| Compound | Space group | Case | Theory | Remark | Result | experiment |
|---|---|---|---|---|---|---|
| EuTmCuS3 | Cmcm, #63 | - | r²SCAN | 4f moments left out; the magnetic order is undecided | largest site-resolved magnetic moment 6.83 Bohr magnetons; volume magnetization μ_0M 0.66 T; energy change from FM to the most stable non-FM ordering 0.0 meV per magnetic atom | - |
| MgSiF6 | R-3, #148 | - | r²SCAN | - | ΔE_f -3.61 eV/atom | - |
| magnesium-doped GaAs with a dopant concentration of 10^17.35 cm⁻³, annealed at 550 °C after growth at 720 °C, an anion share of 0.4 and a hydrogen partial pressure of 10^−1 bar | - | - | HSE (33% exact exchange) defect energies in mass action | - | log₁₀ of the free-hole density n_h in cm⁻³ 17.31; supersaturation (μ − μ_sat) -0.416 eV | - |
| SmTc2B2 | Fddd, #70 | - | r²SCAN | 4f moments left out | largest site-resolved magnetic moment 0.36 Bohr magnetons; volume magnetization μ_0M 0.16 T; spin polarization ratio at the Fermi energy (absolute value) 12 %; energy change from FM to the most stable non-FM ordering 10 meV per magnetic atom | - |
| HfHg | P4/nmm, #129 | nonmagnetic calculation | r²SCAN | - | density 14.69 g/cm^3; cohesive energy E_c 3.50 eV/atom; electronic DOS g(E_F) 0.693 per eV per atom | - |
| 3R-AgCoO2 | - | - | HSE06 | - | calculated minimum direct band gap 3.51 eV | - |
| H3C–Si(O)(O)–O–Si–CH3 dimers at +1% strain | - | - | VASP (PBE, initial state) | - | O(1s) core-electron binding energy shift -0.41 eV; Si 2p XPS shift of the left-hand atom 1.41 eV; Si 2p XPS shift of the right-hand atom 0.42 eV | - |
| ZrSe3 | P2_1/m, #11 | - | r²SCAN+D4 | - | sliding barrier ΔE_slide 2.05 meV Å⁻²; barrier height for layer gliding (at the higher-barrier gap where there are two) 2.05 meV Å⁻² | - |
| delafossite CuInO2 | R-3m, #166 | - | r²SCAN+rVV10 | - | cell volume per atom 13.6 Å^3/atom | volume 13.60 Å³/atom (diffraction) |
| TiC-gated stack of 1.8-nm-thick HfO2 on 0.7-nm-thick SiO2 whose oxygen plane lacks 3 of its atoms, whose contact plane lacks 4 and whose second plane hosts 3 N and 1 O | - | - | Our DFT code (r²SCAN) | - | threshold voltage (Vt) -0.382 V; log10(J_G) -1.03 A/cm²; areal carrier density in the channel 17.8 10¹²/cm²; effective work function (EWF) 3.82 eV | - |
| HoPtSn | P-62m | - | r²SCAN | - | cell volume per atom 21.3 Å^3/atom | volume 21.00 Å³/atom (diffraction) |
| Ti2BBr2 | R-3m, #166 | - | rev-vdW-DF2 | - | magnetic moment per atom 0.00 μB per atom | - |